Computed values

[PBEsol] cubic perovskite BaFeO3, ε_biax = -1.2% in the (111) plane: volume = 11.5 Å³ per atom [measured: unstrained BaFeO3 (R3m): volume 13.08 Å³/atom (293 K, diffraction)]
[r2SCAN] PtNiCuAl3 (space group P3m1), +2.4% uniaxial strain along [1-100]: EPC constant λ = 0.340, electronic mean free path ℓ at 300 K = 15.68 nm
[PET-OMAD-S (machine-learned potential)] Nb3Ti5 (space group P4/mmm, tetragonal): C44 = 9.54 GPa, Poisson's ratio (Hill) = 0.440, polycrystalline P-wave velocity = 4.545 km s⁻¹, transverse acoustic velocity v_T in polycrystalline form = 1.484 km s⁻¹, Debye temperature from elastic constants = 196.5 K
[r2SCAN+D3(BJ)] lithium iodide (space group P-3m1, trigonal), uniaxial strain ∥ [1-100]: +1% (remark: without LO-TO splitting): highest phonon wavenumber at q = 0 (without LO–TO splitting) = 295 cm-1 [measured: LiI (Fm-3m): highest zone-centre phonon 144 cm⁻¹ (film, far-infrared transmission)]
[HISS] Ir2O8TaV (space group Immm, orthorhombic), ε_biax = -1% in the (001) plane: calculated band gap = 0.00 eV
[HSE06+D3(BJ)] 3R-tungsten disulfide (space group R3m, rhombohedral), applied [1-100]–[11-20] shear of +4.5%: calculated band gap = 1.59 eV [measured: unstrained WS2 (3R, R3m): optical gap 2.07 eV]
[r2SCAN+rVV10] Ga4Mn (space group Im-3m, cubic), ε_biax = -1% in the (001) plane: net magnetization = 0.00 μB/atom
[rVV10] BrHIIn (space group R3m, rhombohedral): volume = 24.5 Å³ per atom
[PBEsol] GaTi3Zn2 (space group P4/mmm, tetragonal): compression modulus = 125 GPa
[N12-SX] Mg2P2Sr (space group P-3m1, trigonal): calculated band gap = 2.09 eV
[LDA] SrCaAuSb (space group F-43m): calculated band gap = 0.35 eV
[r2SCAN] AlV6Zn (space group Pm-3, cubic): ΔE_f = -0.07 eV/atom
[rVV10] HfRu2Sb2Zr (space group P-4m2, tetragonal), uniaxial strain ∥ [110]: -1.2%: electronic DOS in a window of about ±0.2 eV centered on the Fermi energy = 1.362 states/eV per atom, total energy per atom referenced to zero strain = 1.288 meV per atom, axial stress under uniaxial loading (tensile positive) = -1.614 GPa
[PBEsol] lonsdaleite silicon, applied [1-100]–[0001] shear of +3%: total energy per atom referenced to zero strain = 2.638 meV per atom, tangential stress = 1.409 GPa
[rSCAN] Al2MgSe4 (space group I422, tetragonal) (remark: doubtful: it includes the strain energy of another functional's geometry): ΔE_f = -0.99 eV/atom
[SevenNet-l3i5 (machine-learned potential)] strontium orthogermanate (space group Ama2, orthorhombic): volume = 16.1 Å³ per atom
[r2SCAN] AlGe2La2Pt (space group Pc, monoclinic): calculated band gap = 0.00 eV
[PET-MAD-S 1.6 (machine-learned potential)] GeMo2Si7W2 (space group I4mm, tetragonal) (remark: without LO-TO splitting): highest phonon wavenumber at q = 0 (without LO–TO splitting) = 432 cm-1
[PET-MAD-S 1.6 (machine-learned potential)] LiMoTiZr (space group F-43m, cubic): lowest ω_opt(Γ) (< 0 if imaginary) = 170.4 cm-1
[r2SCAN] Au3InSc4 (space group R-3m, rhombohedral), ε_biax = +1% in the (10-10) plane: lowest ω_opt(Γ) (< 0 if imaginary) = 13.52 cm-1
[r2SCAN] SrNiSi (space group P4/nmm): ρ_0 × λ (∥ c) = 28.07 10⁻¹⁶ Ω m²
[PBEsol] B4TaV (space group Immm, orthorhombic): volume = 8.4 Å³ per atom
[r2SCAN] N2Ti3 (space group R3m, rhombohedral), using the Hf3N2 cell parameters (remark: doubtful): intrinsic resistivity at 300 K = 314.9 μΩ cm
[PBEsol] Cu2FeZn4 (space group I4/mmm, tetragonal): lowest ω_opt(Γ) (< 0 if imaginary) = 64.80 cm-1